Calculated properties

NbTa5C3 (Cm), substitutional vanadium impurity at the Ta site (site 1 of 5), x_V = 5%
functional: r²SCAN
lattice parameter along the a axis: 16.15 angstrom
lattice constant b: 3.105 angstrom
c: 4.936 angstrom
average of the 3 shortest interatomic distances from the doping site: 2.098 angstrom
lattice volume change on a per-atom basis: -0.769 %

Ca2Ge (Pnma), substitutional As impurity at the Ge site, x_As = 12.5%
functional: r²SCAN
lattice parameter along the a axis: 7.624 angstrom
lattice constant b: 4.824 angstrom
c: 9.063 angstrom
average of the 9 shortest interatomic distances from the doping site: 3.231 angstrom
lattice volume change on a per-atom basis: -0.319 %

wurtzite CdS (P63mc), Br substituting for S, 1 in 24
functional: PBEsol
lattice parameter along the a axis: 4.144 angstrom
c: 6.761 angstrom
average of the 4 shortest interatomic distances from the doping site: 2.840 angstrom
lattice volume change on a per-atom basis: 1.740 %

In3P2As (I-4m2)
functional: PBE
lattice parameter along the a axis: 4.270 angstrom
c: 18.08 angstrom

La2Sb (I4/mmm)
functional: PBEsol
lattice parameter along the a axis: 4.573 angstrom
c: 18.01 angstrom
lab value: a = 4.626, c = 18.06 Å (powder, 298 K, X-ray diffraction)

ordered Sn0.5Si0.5O2 (P-421m), substitutional Ti impurity at the Sn site, 1 out of 4
functional: PBEsol
lattice parameter along the a axis: 4.451 angstrom
c: 5.879 angstrom
average of the 6 shortest interatomic distances from the doping site: 1.963 angstrom
lattice volume change on a per-atom basis: -2.017 %

VNbTaN3 (P3m1), substitutional Sb impurity at the Ta site, 1 out of 4
functional: r²SCAN
lattice parameter along the a axis: 2.897 angstrom
c: 8.501 angstrom
average of the 6 shortest interatomic distances from the doping site: 2.345 angstrom
lattice volume change on a per-atom basis: 1.589 %

ordered MoTe1.5S0.5 (Cm), substitutional P impurity at the Te site (site 3 of 6), x_P = 16.7%
functional: r²SCAN+rVV10
lattice parameter along the a axis: 27.38 angstrom
lattice constant b: 3.421 angstrom
c: 5.922 angstrom
average of the 3 shortest interatomic distances from the doping site: 2.408 angstrom
lattice volume change on a per-atom basis: -5.576 %

rock-salt SrSe (Fm-3m), substitutional Cl impurity at the Se site, 1 out of 16
functional: r²SCAN
lattice parameter along the a axis: 6.259 angstrom
average of the 6 shortest interatomic distances from the doping site: 3.199 angstrom
lattice volume change on a per-atom basis: -0.934 %

pyrite-type AuSb2, substitutional As impurity at the Sb site, 1 out of 16
functional: PBEsol
lattice parameter along the a axis: 6.644 angstrom
average of the 4 shortest interatomic distances from the doping site: 2.677 angstrom
lattice volume change on a per-atom basis: -1.237 %

ZnSiO3 (Cm)
functional: PBE
lattice parameter along the a axis: 13.63 angstrom
lattice constant b: 2.784 angstrom
c: 5.931 angstrom

Cr5Te8 (P-3m1), V substituting for Cr (site 2 of 3), 10% V
functional: PBE
lattice parameter along the a axis: 7.896 angstrom
c: 6.095 angstrom
average of the 8 shortest interatomic distances from the doping site: 2.816 angstrom
lattice volume change on a per-atom basis: -0.533 %

Ni3Sn4 (C2/m)
functional: PBEsol
lattice parameter along the a axis: 12.11 angstrom
lattice constant b: 4.038 angstrom
c: 5.185 angstrom
volumetric mass density: 8.839 g/cm³
mean distance to the closest neighbouring atom: 2.570 angstrom
lattice angle β of the conventional cell: 105.3 deg
lab value: a = 12.214, b = 4.06, c = 5.219 Å (diffraction, on the paper's own axes), density = 8.65 g/cm³ (298 K)

YCI, substitutional Lu impurity at the Y site in a sheet, 1 out of 8
functional: PBE
lattice parameter along the a axis: 3.895 angstrom
lattice constant b: 7.312 angstrom
vertical height h between the lowest and highest atoms: 6.958 angstrom
average of the 5 shortest interatomic distances from the doping site: 2.556 angstrom
per-atom area change ΔA/A_0: -0.476 %

ordered Ge0.25Si0.75O2 (Pmmm), substitutional Cl impurity at the O site (site 4 of 4), x_Cl = 6.25%
functional: PBE
lattice parameter along the a axis: 2.798 angstrom
lattice constant b: 6.486 angstrom
c: 6.173 angstrom
average of the 3 shortest interatomic distances from the doping site: 2.168 angstrom
lattice volume change on a per-atom basis: 10.30 %

Sn2GeSe6 (P-31m)
functional: PBE+D3(BJ)
lattice parameter along the a axis: 6.519 angstrom
c: 6.017 angstrom
volumetric mass density: 5.877 g/cm³
mean distance to the closest neighbouring atom: 2.626 angstrom
mean interlayer distance: 6.017 angstrom

ordered Ga0.5Al0.5P (R3m), substitutional Ge impurity at the Al site, 1 out of 7
functional: PBE
lattice parameter along the a axis: 3.903 angstrom
c: 19.06 angstrom
average of the 4 shortest interatomic distances from the doping site: 2.428 angstrom
lattice volume change on a per-atom basis: 0.410 %

Ge, substitutional As atom, x_As = 1.85%
functional: PBE
lattice parameter along the a axis: 5.784 angstrom
average of the 4 shortest interatomic distances from the doping site: 2.554 angstrom
lattice volume change on a per-atom basis: 0.878 %

ordered Si0.5Ge0.5 (R3m), substitutional C impurity at the Ge site (next to 1 Ge and 3 Si), x_C = 6.25%
functional: PBE
lattice parameter along the a axis: 3.908 angstrom
c: 38.29 angstrom
average of the 4 shortest interatomic distances from the doping site: 2.084 angstrom
lattice volume change on a per-atom basis: -3.930 %

Cu2Mg3As2Te (P4/mmm), substitutional Bi impurity at the Te site, 1 out of 4
functional: PBEsol
lattice parameter along the a axis: 4.011 angstrom
c: 9.352 angstrom
average of the 6 shortest interatomic distances from the doping site: 2.816 angstrom
lattice volume change on a per-atom basis: 0.554 %

ordered Sn0.2Si0.8C (R3m), substitutional Ga impurity at the Si site (site 4 of 4), 1 out of 16
functional: PBEsol
lattice parameter along the a axis: 3.178 angstrom
c: 39.42 angstrom
average of the 4 shortest interatomic distances from the doping site: 1.999 angstrom
lattice volume change on a per-atom basis: 0.777 %

Ge7Si5 (P3m1)
functional: r²SCAN
lattice parameter along the a axis: 3.937 angstrom
c: 19.28 angstrom

ordered Zr0.5Ti0.5O2 (I-4m2)
functional: PBEsol
lattice parameter along the a axis: 3.884 angstrom
c: 10.13 angstrom
volumetric mass density: 4.412 g/cm³
mean distance to the closest neighbouring atom: 1.978 angstrom
min. internuclear distance: 1.963 angstrom
lab value: Zr0.5Ti0.5O2 (orthorhombic, Pbcn): density = 5.15 g/cm³ (theoretical density from unit cell)

ordered W0.8Mo0.2Si2 (Fmmm)
functional: PBEsol
lattice parameter along the a axis: 4.526 angstrom
lattice constant b: 7.815 angstrom
c: 22.63 angstrom

MoTaSe2Te2 (P3m1)
functional: rev-vdW-DF2
lattice parameter along the a axis: 3.489 angstrom
c: 13.51 angstrom

Ti2ZrHfSi4 (Pm), substitutional In impurity at the Si site (site 3 of 4), x_In = 25%
functional: PBE
lattice parameter along the a axis: 5.303 angstrom
lattice constant b: 3.773 angstrom
c: 7.053 angstrom
average of the 9 shortest interatomic distances from the doping site: 2.824 angstrom
lattice volume change on a per-atom basis: 8.887 %

Sc2O3 (P-3m1)
functional: PBEsol
lattice parameter along the a axis: 3.362 angstrom
c: 5.550 angstrom
volumetric mass density: 4.215 g/cm³
mean distance to the closest neighbouring atom: 2.097 angstrom
min. internuclear distance: 2.025 angstrom
lab value: Sc2O3 (Ia-3): density = 3.864 g/cm³ (powder, given as specific gravity)

MgH4ZnO4, sheet
functional: PBE
lattice parameter along the a axis: 3.204 angstrom
lattice constant b: 5.545 angstrom
vertical height h between the lowest and highest atoms: 4.016 angstrom

NbCrC2 (R-3m)
functional: PBE
lattice parameter along the a axis: 3.102 angstrom
c: 14.46 angstrom

Al7Cu (C2/m)
functional: PBEsol
lattice parameter along the a axis: 9.698 angstrom
lattice constant b: 5.623 angstrom
c: 4.801 angstrom

PtFeCo3Ni3 (P4mm), Cu substituting for Co (next to 4 Co, 4 Fe and 4 Ni), under -1.5% of biaxial strain in the (001) plane, 8.33% Cu
functional: PBE
lattice parameter along the a axis: 3.540 angstrom
c: 7.378 angstrom
average of the 12 shortest interatomic distances from the doping site: 2.531 angstrom
lattice volume change on a per-atom basis: 0.198 %

PtSeTe (P-3m1)
functional: PBE
lattice parameter along the a axis: 3.948 angstrom
c: 10.37 angstrom